{"compound": "wurtz-stannite AgCd2GaSe4", "space_group": "Pmn21", "method": "HSE06 hybrid DFT", "calculated largest energy gap near the Fermi level [eV]": 1.513, "calculated gap between the highest occupied and lowest unoccupied levels [eV]": 1.513, "measured": "band gap 1.7 eV (293 K, optical absorption edge)"}
{"compound": "FeRhAl2", "space_group": "P4/mmm", "method": "MACE-MPA-0 (machine-learned potential)", "bulk modulus B [GPa]": 195}
{"compound": "Ga8Sb7P", "space_group": "P3m1", "method": "HSE06 hybrid DFT", "atomic volume [Å³ per atom]": 27.7}
{"compound": "MnPt8", "space_group": "I4/mmm", "method": "r2SCAN meta-GGA", "remark": "doubtful: it includes the strain energy of another functional's geometry", "ΔE_f [eV/atom]": -0.24}
{"compound": "Zr2Se3Te", "system": "ultrathin sheet", "method": "r2SCAN+rVV10", "IP [eV]": 5.59}
{"compound": "Hf-Mn-Ir compound Hf3MnIr2", "space_group": "P4/mmm", "system": "(110) surface, 4.6 Å thick layer", "method": "PBEsol+DMFT", "long-time d-shell moment in the paramagnet (maximum over sites) [μB]": 2.525, "largest instantaneous d-electron local moment [μB]": 2.995}
{"compound": "Zn4Sn4AsP5Sb2", "space_group": "P1", "method": "r2SCAN meta-GGA", "atomic volume [Å³ per atom]": 24.9}
{"compound": "zircon-type ScVO4", "system": "Ti dopant on a vanadium site (Ti_V), on 1 of 8 sublattice sites", "method": "HSE06 hybrid DFT", "calculated largest energy gap near the Fermi level [eV]": 3.542, "calculated gap between the highest occupied and lowest unoccupied levels [eV]": 0.714, "total magnetic moment per cell [μB]": 1, "highest spin magnetic moment among all atomic sites [μB]": 0.225, "measured": "undoped ScVO4 (I41/amd): optical gap 3.49 eV (77 K, lowest band of the luminescence excitation spectrum)"}
{"compound": "Fe2PdNi", "space_group": "I4/mmm", "method": "HSE06 hybrid DFT", "remark": "doubtful: it includes the strain energy of another functional's geometry", "ΔE_f [eV/atom]": -0.22}
{"compound": "YZnIn2", "space_group": "P4/mmm", "system": "neutral Y-on-In antisite, 32-atom cell, from the pure elements", "method": "r2SCAN meta-GGA", "formation energy [eV]": 0.70}
{"compound": "Sb2AsS2", "space_group": "C2/m", "system": "Pb substituting for As, 1 in 6", "method": "r2SCAN+D3(BJ)", "ΔE_sub [eV]": 0.93}
{"compound": "InGa3P2As2", "space_group": "Pmm2", "system": "Pb dopant on an In site (Pb_In) (next to 2 As and 2 P), on 1 of 4 sublattice sites", "method": "r2SCAN meta-GGA", "calculated largest energy gap near the Fermi level [eV]": 0.597, "calculated gap between the highest occupied and lowest unoccupied levels [eV]": 0.000}
{"compound": "CdZn7O8", "space_group": "Pmm2", "system": "N substituting for O (site 1 of 5), 1 in 16", "method": "optB88-vdW", "remark": "doubtful: the moment doesn't fit the electron count, so bands are partly filled on this k-mesh", "total magnetic moment per cell [μB]": 0.798, "highest spin magnetic moment among all atomic sites [μB]": 0.366}
{"compound": "Sr3CaS4", "space_group": "P4/mmm", "system": "(110) surface, 5.9 Å film", "method": "DFT (PBEsol)", "IP [eV]": 4.61}
{"compound": "niobium molybdenum ruthenium carbide (NbMoRuC)", "space_group": "P-6m2", "system": "(11-20) surface, 7.5 Å thick layer", "method": "r2SCAN meta-GGA", "calculated band-gap energy [eV]": 0.00}
{"compound": "vanadium oxide (V5O12)", "space_group": "P1", "method": "PBEsol+DMFT", "long-time d-shell moment in the paramagnet (maximum over sites) [μB]": 0.910, "largest instantaneous d-electron local moment [μB]": 1.611}
{"compound": "yttrium zirconium germanide (YZrGe)", "system": "slab model of the (100) surface, thickness ≈ 8 Å, indices referred to the ordered cell", "method": "DFT-LDA", "WF [eV]": 3.59}
{"compound": "CaPb2SnTe4", "space_group": "P4/mmm", "method": "HSE06 hybrid DFT", "a [Å]": 4.560, "c lattice constant [Å]": 12.92, "density [g cm⁻³]": 6.697, "mean nearest-neighbor separation [Å]": 3.220, "mean interatomic distance between calcium and its 6 nearest neighbouring atoms [Å]": 3.230}
{"compound": "Ba2Pt3ZnSi4", "space_group": "P-4m2", "method": "r2SCAN meta-GGA", "electronic density of states near the Fermi level (within about 0.4 eV) [states/eV per atom]": 0.444}
{"compound": "GeSi4", "space_group": "I4_1/a", "system": "neutral Ge vacancy defect (Vac_Ge), Si-rich limit, 40-atom supercell", "method": "r2SCAN meta-GGA", "remark": "doubtful: the cells may differ in a second way, such as a distortion that only some of them made, so their differences needn't come from the stated change", "formation energy [eV]": 4.32}
{"compound": "Ca2GeS4", "space_group": "Fddd", "system": "(001) surface, 7.5 Å film", "method": "DFT (PBEsol)", "IP [eV]": 6.27}
{"compound": "Cd5HgSeTe5", "space_group": "P3m1", "system": "Zn dopant on a Hg site (Zn_Hg), on 1 of 4 sublattice sites", "method": "DFT (PBEsol)", "ΔE_sub [eV]": -0.49}
{"compound": "barium zirconium oxide (BaZrO3)", "space_group": "I4/mcm", "system": "Ta dopant on a Zr site (Ta_Zr), on 1 of 8 sublattice sites", "method": "HSE06 hybrid DFT", "remark": "doubtful", "total magnetic moment per cell [μB]": 0.000, "highest spin magnetic moment among all atomic sites [μB]": 0.000}
{"compound": "beta-CuCNS", "space_group": "R3m", "system": "In dopant on a Cu site (In_Cu), on 1 of 8 sublattice sites", "method": "DFT (PBEsol)", "ΔE_sub [eV]": 0.97}
{"compound": "hexagonal GaTe", "method": "DFT-LDA", "calculated gap between the highest occupied and lowest unoccupied levels [eV]": 0.000, "calculated largest energy gap near the Fermi level [eV]": 0.204, "measured": "GaTe (P63/mmc): smallest direct gap 1.45 eV (film, optical transmission)"}
{"compound": "Nb7Mo", "space_group": "I4/mmm", "system": "(100) surface, 4.6 Å film", "method": "r2SCAN meta-GGA", "electronic density of states near the Fermi level (within about 0.2 eV) [states/eV per atom]": 1.263}
{"compound": "Ca-Mg-Cu compound CaMgCu", "space_group": "P2_1/c", "method": "PET-MAD-S 1.6 (machine-learned potential)", "atomic volume [Å³ per atom]": 23.0}
{"compound": "Sc-Ir-Al compound Sc2IrAl", "space_group": "P4/mmm", "method": "HSE06 hybrid DFT", "avg. Fermi velocity v_F [10⁵ m/s]": 9.005}
{"compound": "Ga3Al2As3Sb2", "space_group": "Cm", "system": "(010) surface, 4.1 Å film", "method": "DFT (PBEsol)", "calculated minimum direct energy gap [eV]": 1.520}
{"compound": "Nb-Rh-Au compound NbRhAu", "space_group": "I4mm", "system": "(110) surface, 11.9 Å thick layer", "method": "r2SCAN+SOC", "electronic density of states near the Fermi level (within about 0.2 eV) [states/eV per atom]": 0.593}
{"compound": "Ga4Al4N7As", "space_group": "Cm", "method": "DFT-LDA", "electronic density of states near the Fermi level (within about 0.4 eV) [states/eV per atom]": 0.039}
{"compound": "nickel silicide (Ni3Si4)", "space_group": "C2/m", "system": "(010) surface, 7.2 Å thick layer", "method": "DFT-LDA", "WF [eV]": 5.22}